[DFT (r2SCAN)] alpha-GaPO4 [P3_121, no. 152], (10-11) slab, terminated by a half layer of Ga, with GaO beneath, from the bulk band edges: conduction band minimum below the vacuum level = 3.7 eV
[DFT (r2SCAN)] monoclinic Sc2FeSi2 [C2/m, no. 12], (Fe_Si + Si_Fe) defect complex, charge: 0: E_f (close antisite pair) = 1.97 eV
[r²SCAN+rVV10] orthorhombic Ca3Cu2 [Cmc2_1, no. 36]: layer-to-layer distance in the crystal = 11.10 Å, min. interlayer contact length = 3.87 Å
[DFT (r2SCAN)] Hf5Si4 [P41212], neutral Hf vacancy, site 4a at 0.17 0.17 0, Hf-rich: E_f (unrelaxed) = 3.29 eV
[DFT (r2SCAN)] Ru2MnGe [Fm-3m], (110) surface, ending in Ru2MnGe over Ru2MnGe: Ge surface-atom displacement along the outward normal, referenced to the slab center = 0.05 Å, Ru surface-atom displacement along the outward normal, referenced to the slab center = -0.12 Å, Mn surface-atom displacement along the outward normal, referenced to the slab center = 0.09 Å
[r²SCAN with HSE06 band edges] monoclinic Sr2TiO(PO4)2 [Cc, no. 9], antisite Ti on the Sr sublattice (Ti(Sr)), on the 4a site, fractional coordinates 0, 0.38, 0.5 (remark: further charges may be stable): unpaired electron number in the q = +2 state = 0.00, unpaired electron number in the q = +1 state = 1, unpaired electron number in the q = 0 state = 2
[DFT (r2SCAN)] hexagonal Cu3Sn [P6_3/mmc, no. 194], (10-11) slab, terminated by 2 Cu, with CuSn beneath: vacuum work function = 4.4 eV
[DFT (r2SCAN)] monoclinic Ti4GeSi3 [P2_1/m, no. 11], single arsenic impurity atom (remark: it replaces Ge; with a chemical potential of 0.0 eV for the replaced atom): heat of solution with respect to the pure elemental solute = -0.15 eV
[r²SCAN+rVV10] Ba6Au2Al [Fmmm]: atomic volume = 42 Å3/atom
[PBE0] monoclinic HfO2 [P2_1/c, no. 14], Si–Ca complex (Si(Hf)–Ca(Hf)) (remark: some electrons of Ca_Hf–Si_Hf(-3) may be the host's own): (2-/3-) triple acceptor level above the valence band = 5.61 eV
[r²SCAN with HSE06 band edges] tetragonal Ca2ZnN2 [I4/mmm, no. 139], Tm atom occupying a Ca lattice site (Tm(Ca)) (remark: further charges may be stable): non-4f unpaired-electron count for net charge +1 = 0.00, non-4f unpaired-electron count for net charge 0 = 1
[DFT (r2SCAN)] tetragonal CeAg2Ge2 [I4/mmm, no. 139], (103) slab, Ag-terminated, with Ge beneath: surface energy γ = 0.9 J m⁻²
[DFT (r2SCAN)] hexagonal Nb4VS8 [P6_3/mmc, no. 194], (10-10) slab, terminated by a half layer of Nb, with 2 S beneath: isotropic surface stress f (tensile positive) = 0.7 N/m
[DFT (r2SCAN)] orthorhombic La2BiCuS5 [Pnma, no. 62], (100) slab, S-terminated, with Bi beneath, from the bulk band edges: ionisation energy = 5.1 eV
[DFT (r2SCAN)] tetragonal FeCuSb [P4/nmm, no. 129], (001) slab, Sb-terminated, with Cu beneath: vacuum work function = 4.7 eV
[DFT (r2SCAN)] orthorhombic Ca2MnGaO5 [Ima2, no. 46]: local magnetic moment on Mn = 3.29 Bohr magnetons
[DFT (r2SCAN)] Ti2PbC MAX phase, (0001) slab, Pb-terminated, with Ti beneath: vacuum work function = 4.8 eV
[r²SCAN+rVV10 with HSE06 band edges] monoclinic CsKZrS3 [C2/c, no. 15], antisite K on the Zr sublattice (K(Zr)), under the most favorable growth conditions for the defect (remark: further charges may be stable): formation energy with the Fermi level at midgap = 1.07 eV
[hybrid DFT (HSE06)] orthorhombic BaMnS2 [Cmcm, no. 63], (010) slab, S-terminated, with Ba beneath, from the bulk band edges: conduction band minimum below the vacuum level = 3.2 eV
[r²SCAN+U+rVV10] triclinic CoC8O4F4·4H2O [P-1, no. 2], (101) slab, terminated by H (out of OH), with O (out of OH) and H beneath: Co magnetic moment (topmost sites, within atomic spheres) = 2.64 Bohr magnetons
[hybrid DFT (HSE06)] Gd2Si0.375Ge0.625O5 [P2_1/c, no. 14], statistically disordered mixed crystal: calculated band gap Eg = 5.9 eV
[r²SCAN+rVV10 with HSE06 band edges] CsK2Sb [Fm-3m], Te on Sb's site, in the growth that favours it most (remark: further charges may be stable): formation energy with the Fermi level at midgap = 0.25 eV
[DFT (r2SCAN)] tetragonal La5Ir4Sn10 [P4/mbm, no. 127], (210) slab, terminated by IrSn (out of LaIr2Sn2), with La (out of LaSn) and LaSn2 beneath: vacuum work function = 3.6 eV
[r²SCAN with HSE06 band edges] orthorhombic YOF [Pnma, no. 62], antisite F on the O sublattice (F(O)) (remark: further charges may be stable): PL FWHM (300 K, hole capture, initial charge 0) = 0.73 eV
[r²SCAN+rVV10] rhombohedral PtSe2 [R-3m, no. 166], (0001) slab, Se-terminated, with Pt, Se and Se beneath: cleavage energy = 24.3 meV/Å², isotropic surface stress f (tensile positive) = 0.6 N/m
[r²SCAN+rVV10] hexagonal Sb2Te: calculated band gap Eg = 0.0 eV
[r²SCAN+rVV10] Bi [C2/m], (110) surface, ending in Bi over Bi: isotropic surface stress f (tensile positive) = 0.1 N/m
[DFT (r2SCAN)] triclinic Ba5In5O12 [P-1, no. 2]: calculated band gap Eg = 0.0 eV
[hybrid DFT (HSE06)] antiperovskite Sr3SnO, Cl atom occupying an O lattice site (Cl(O)): (+/0) donor level above the valence band = 0.16 eV, (+/0) donor level below the conduction band = 0.00 eV
[hybrid DFT (HSE06)] monoclinic Ga3AlN4 [Cm, no. 8], N vacancy (V(N)), on the 2a site, fractional coordinates 0.44, 0, 0.77: (3+/2+) triple donor level above the valence band = 0.41 eV, (3+/2+) triple donor level below the conduction band = 3.32 eV, (2+/+) double donor level above the valence band = 0.42 eV, (2+/+) double donor level below the conduction band = 3.31 eV, (+/0) donor level above the valence band = 3.26 eV, (+/0) donor level below the conduction band = 0.47 eV
[DFT (r2SCAN)] monoclinic InGaZnO4 [P2/m, no. 10], F–Sn complex (F(i)–Sn(In)), ordered alloy (remark: Sn_In–F_i(+1) is lower with its parts further apart; the host may rearrange around Sn_In–F_i(+1); Sn_In–F_i(0) is lower with its parts further apart; Sn_In–F_i can rearrange into a lower defect): (+/0) donor level above the valence band = -0.03 eV
[DFT (r2SCAN)] CrB-type NiB: atomic volume = 8 Å3/atom; vs expt.: volume 8.02 Å³/atom (diffraction)